Calculated properties

Calculations on Lu$_4$IrAuAg$_2$ (space group R-3m) with PET-OMAD-S (machine-learned potential) yield a volume per atom of 20.5 A^3/atom.
Calculations on Zn$_3$SSe$_2$ (space group I-4m2) (-2% axial strain in the [001] direction) with MACE-MPA-0 (machine-learned potential) yield a volume per atom of 22.4 A^3/atom.
With LDA (VWN), we obtain for LaMnCo (space group Imma) (+3% biaxial strain parallel to (001)) a magnetic moment per atom of 1.06 Bohr magnetons per atom.
Calculations on Mn$_3$Co$_3$GaGe (space group P4mm) (+2% axial strain in the [001] direction) with DFT-PBEsol yield an average lateral strain of -0.853 %.
When CaF2 (Fm-3m) is measured, the volume is 13.50 Å³/atom (100 K, diffraction). Calculations on CaF$_2$ (space group P4/mmm) with vdW-DF yield a volume per atom of 14.4 A^3/atom.
With DFT-PBE, we obtain for ordered In$_{0.8}$Al$_{0.2}$P (space group R3m) an a of 4.145 angstrom, a c-axis lattice parameter of 50.82 angstrom, a mass density of 4.223 g/cm3, an avg. NN distance r$_{NN}$ of 2.512 angstrom, a shortest bond length from In to its first coordination sphere of 2.555 angstrom and a longest In bond length in the first coordination shell of 2.590 angstrom.
Calculations on KTiS$_2$ (space group R-3m) with DFT-PBE yield a magnetic moment per atom of 0.24 Bohr magnetons per atom.
Calculations on B2 WMo (space group Pm-3m) with DFT (r2SCAN) yield an electronic density of states near the Fermi level (within about 0.2 eV) of 0.468 states/eV per atom and a mean Fermi speed of 6.553 10⁵ m/s.
In the lab, AlCu (body-centered orthorhombic) shows a density of 5.13 g/cm³. With DFT-PBE, we obtain for AlCu (space group R-3m) an a of 2.783 angstrom, a c-axis lattice parameter of 12.34 angstrom, a mass density of 5.449 g/cm3 and an avg. NN distance r$_{NN}$ of 2.610 angstrom.
Calculations on a 2D sheet of FeBi$_2$Se$_4$ (biaxially strained in plane by +1.5%) with MS2 yield a theoretical electronic band gap of 0.00 eV.
With hybrid DFT (HSE06), we obtain for a 2D sheet of CoCl$_2$ a theoretical electronic band gap of 3.90 eV.
Calculations on Cd$_2$YNbO$_6$ (space group Cc) with DFT-PBE yield an electron effective mass of 0.63 m_0.